DFT results

| compound | symmetry | case | method | magnetization M [μ_B/atom] | measured |
|---|---|---|---|---|---|
| Ba3RhCrO6 | R-3c | - | r²SCAN | 0.0 | - |
| FeGa2 | P4/mmm | on the lattice of FeSi2 | RPBE | 0.2 | - |
| Ni₅PtFeMn | P4/mmm | - | WC | 1.2 | - |
| Au₄CeSi₂ | Cmmm | +3% equibiaxial strain in (100) | GGA-PBE | 0.1 | - |
| Ni₇Co₂Fe₃ | Amm2 | - | GGA-PBEsol | 1.3 | - |
| AlCuFe₂ | Pmmm | - | RPBE | 1.1 | AlCuFe2 (F-43m): saturation moment per atom 0.825 μB (polycrystal, 5 K, SQUID magnetometry at 5 T) |
| TiFeBiPbO₆ | Imm2 | - | LAK | 0.5 | - |
| MnK₂PI | Ima2 | moments aligned ferromagnetically | GGA-PBE | 1.0 | - |
| CrOBr | - | two-dimensional crystal | GGA-PBE | 1.0 | - |
| AlFeY₂O₆ | Fm3̄m | at a pressure of 20 GPa | revPBE | 0.1 | - |
| Cu₂GdNaF₈ | I422 | - | PBE+U | 0.8 | - |
| CoSi | Pnma | - | GGA-PBE | 0.1 | - |
| FeMn₂Li₃O₆ | C2/m | - | r²SCAN | 0.0 | - |
| hercynite (Al₂FeO₄) | - | under uniaxial strain of -1% in the [110] direction | GGA-PBE | 0.0 | - |
| MoCoNi2 | F-43m | - | GGA-PBEsol | 0.2 | - |
| VZr₂HfN₄ | P4mm | - | BLYP | 0.2 | - |